DFT results

We ran vdW-DF2 on Sc2S2Te (R3m) and found that its calculated smallest direct gap is 0.829 eV. We ran DD-PBE0 on BaSn2O3 (C2/c) (strained +2.25% in shear between [001] and [010]) and found that its calculated smallest direct gap is 2.540 eV. We ran AM05 on MgTi2O5 (Cmcm) and found that its calculated smallest direct gap is 2.725 eV. Measurements on it find a band gap of 3.4 eV (pseudobrookite). We ran DFT-PBEsol on MgZn3S3Se (Amm2) (-1% biaxial strain in the (001) plane) and found that its calculated smallest direct gap is 1.852 eV. When MgZnSSe (Pmm2) (biaxially strained by -1% in the (001) plane) is calculated with DFT-r2SCAN, the calculated smallest direct gap is 2.663 eV. When ordered Mg0.5Zn0.5O (P-4m2) (at p = 4.5 GPa) is calculated with AM05, the calculated smallest direct gap is 2.111 eV. In the lab, Mg0.5Zn0.5O (alloy, P63mc) shows a band gap of 4.5 eV (film). We ran DFT-HSE06 on Cs2CaCd2Se4 (C2/m) (biaxially strained by -1% in the (010) plane) and found that its calculated smallest direct gap is 2.471 eV. We ran M08-HX on NaMgSb (F-43m) and found that its calculated smallest direct gap is 3.913 eV. When Sc2CS (R3m) (biaxially strained by +1% in the (0001) plane) is calculated with TASK, the calculated smallest direct gap is 1.296 eV. We ran DFT-HSE06 on GeBi2Te4 (R-3m) ([0001] axis strained uniaxially by -1.5%) and found that its calculated smallest direct gap is 0.946 eV. In experiments on unstrained GeBi2Te4 (R-3m), the band gap is 0.2 eV. We ran GW (G0W0@PBE) on RbSnP (R3m) (in the KSnP lattice) and found that its calculated smallest direct gap is 1.283 eV. We ran PBEsol+D3(BJ)+SOC on wurtzite MgSe (biaxially strained by -4.5% in the (10-10) plane) and found that its calculated smallest direct gap is 2.454 eV. As measured, unstrained MgSe (zincblende, F-43m) has a band gap of 4.0 eV. When ZrRuI6 (P31m) is calculated with TM, the calculated smallest direct gap is 1.212 eV. When zircon (ZrSiO4) (biaxially strained by +3% in the (110) plane) is calculated with M11-L, the calculated smallest direct gap is 5.066 eV. We ran DFT-r2SCAN on GeSn2C3 (P3m1) and found that its calculated smallest direct gap is 1.405 eV. When InGeO3 (P-31m) is calculated with PBEsol+D3, the calculated smallest direct gap is 1.635 eV. When wurtzite AlN (P63mc) (+2% uniaxial strain along [0001]) is calculated with DD-r²SCANH, the calculated smallest direct gap is 6.518 eV. As measured, unstrained AlN (wurtzite, P63mc) has a band gap of 6.2 eV (298 K). When AgBF4 (Cmcm) is calculated with DFT-r2SCAN, the calculated smallest direct gap is 3.788 eV. When Na2GeBr2Cl2 (Cmmm) ([010] axis strained uniaxially by +2%) is calculated with DFT-HSE06, the calculated smallest direct gap is 3.874 eV. When MgTl2SiSe4 (I-42m) (+2% biaxial strain in the (001) plane, other dimensions held) is calculated with DFT-HSE06, the calculated smallest direct gap is 1.370 eV, the energy relative to the unstrained structure is 3.630 meV atom⁻¹ and the direction-averaged in-plane stress σip (positive for tension) is 1.018 GPa. When ordered In0.2Al0.8N (Imm2) is calculated with PBEsol0, the calculated smallest direct gap is 4.124 eV. In experiments on In0.2Al0.8N (alloy, P63mc), the band gap is 4.24 eV (film, along c, 300 K, spectroscopic ellipsometry). We ran HSE06+D3(BJ) on ZrSn2Se6 (R-3) (on the lattice of TiSn2Se6) (remark: doubtful) and found that its calculated smallest direct gap is 1.075 eV. When Cd2Zn3S4Te (R3m) is calculated with TASK, the calculated smallest direct gap is 0.901 eV. We ran DD-r²SCANH on HfSeH2 (R-3m) (biaxially strained by -3% in the (0001) plane) and found that its calculated smallest direct gap is 1.682 eV.